hexagonal Y₂Fe₂Cl (space group #194)
functional: r2SCAN
G-modulus: 29 GPa
E-modulus: 77 GPa

Y4RuGa12 (space group Im-3m), (211) surface
functional: r2SCAN
γ_surf: 1.27 J m-2

rhombohedral ThB₂C (space group #166)
functional: r2SCAN
G-modulus: 129 GPa
E-modulus: 314 GPa

hexagonal TiMn₂ (space group #194)
functional: r2SCAN
computed VBM–CBM gap: 0.00 eV

tetragonal MnTl₃ (space group #136), (310) surface plane
functional: r2SCAN
γ_surf: 0.50 J m-2

hexagonal TaFeB (space group #189)
functional: r2SCAN
formation energy: -0.56 eV atom⁻¹

cubic BaF2 (space group Fm-3m)
functional: HSE06
computed min. direct gap: 8.95 eV
lab value: smallest direct gap 11.0 eV (far-UV reflectance)

cubic IrSi₂ (space group #225), (111) surface plane
functional: r2SCAN
work function φ: 5.09 eV

monoclinic Hg₃TeSe₂ (space group #9)
functional: r2SCAN+rVV10
G-modulus: 13 GPa
E-modulus: 35 GPa

cubic YTiSi (space group #216)
functional: r2SCAN
formation energy: -0.40 eV atom⁻¹

monoclinic Sr₂BeO₃ (space group #15), (010) surface plane
functional: r2SCAN
γ_surf: 0.86 J m-2

CsSe4 (space group Pbcm)
functional: r2SCAN+rVV10
density: 4.54 g/cm³
energy above the convex hull of competing phases: -7 meV/atom
cohesion energy: 2.85 eV atom⁻¹

cubic LiPtH₃ (space group #221)
functional: r2SCAN
compression modulus: 107 GPa

tetragonal Al₂CS (space group #122)
functional: r2SCAN+rVV10
density: 2.69 g/cm³
energy above the convex hull of competing phases: -24 meV/atom
cohesion energy: 5.29 eV atom⁻¹

orthorhombic ScCrO₃ (space group #62)
functional: r2SCAN+U+rVV10
compression modulus: 222 GPa

orthorhombic Nd₂LuOs₂ (space group #71)
functional: r2SCAN
G-modulus: 28 GPa
E-modulus: 76 GPa